Simulation summary

HSE06@PBE run on wurtzite zinc sulphide, (0001) biaxial strain, ε_∥ = +2.4%, ε_⊥ = 0 finished: computed band gap = 2.98 eV [measured: unstrained ZnS (2H, P63mc): band gap 3.91 eV (2 K, gap at Gamma)]
DFT-PBEsol run on hexagonal CoSiTi in P-62m, no. 189, under uniaxial strain of -2% in the [1-100] direction finished: cell volume per atom = 12.5 A^3/atom
DFT-PBE run on monoclinic silver tellurite in C2/m, no. 12 finished: m_e* = 0.84 m₀
SevenNet-0 (machine-learned potential) run on rhombohedral ordered Sn0.2Si0.8 in R3m, no. 160 finished: cell volume per atom = 22.8 A^3/atom
DFT-PBE run on antiperovskite Ca3OSn in Pm-3m, no. 221, (001) biaxial strain, ε = -0.75% finished: ρ = 3.776 g/cm^3, mean nearest-neighbour distance = 2.606 angstrom, minimum distance from O to its nearest neighbors = 2.401 angstrom, maximum first-shell O–neighbour separation r_max = 2.431 angstrom, relative change in the (001) interplanar spacing = 0.495 %
DFT (LDA) run on zinc-blende gallium bismuthide in F-43m, no. 216, at p = 2 GPa (remark: without LO-TO splitting) finished: highest Γ-point phonon frequency = 201 1/cm
SevenNet-0+D3(BJ) (machine-learned potential) run on gamma-indium monoselenide in R3m, no. 160, under uniaxial strain of -3% in the [0001] direction (remark: without LO-TO splitting) finished: highest Γ-point phonon frequency = 237 1/cm [measured: unstrained InSe (gamma (layered), R3m): highest zone-centre phonon 227 cm⁻¹ (Raman)]
DFT-PBE run on trigonal In2N3Y in P-3m1, no. 164 finished: elastic modulus C33 = 293.1 GPa, elastic modulus C44 = 70.32 GPa, ν_H = 0.273, longitudinal wave speed c_L in a polycrystal = 6.040 km/s, polycrystalline shear wave velocity = 3.378 km/s, Debye temperature Θ_D from the average sound velocity = 469.0 K
SevenNet-0 (machine-learned potential) run on NbRuCoAl in P4mm, -0.8% biaxial strain in the (001) plane (remark: doubtful: it relaxed to a cell whose proportions differ from the given one's by over 8%) finished: min. optical phonon freq. at Γ (imag. as negative) = 89.21 1/cm
DFT-PBEsol run on orthorhombic N2SeTi2 in Cmc2_1, no. 36 finished: ρ = 3.701 g/cm^3, mean nearest-neighbour distance = 1.993 angstrom, lattice parameter along the a axis = 11.63 angstrom, lattice parameter b = 5.896 angstrom, c = 5.306 angstrom, average Se-site bond length (2 nearest neighbors) = 2.417 angstrom
optB86b-vdW run on tetragonal C4Si3Ti in P-4m2, no. 115, under uniaxial strain of +2.4% in the [001] direction finished: computed E_g^dir = 1.361 eV
PET-OMat-S (machine-learned potential) run on rhombohedral B2GaIn2P5 in R3m, no. 160 finished: min. optical phonon freq. at Γ (imag. as negative) = 43.97 1/cm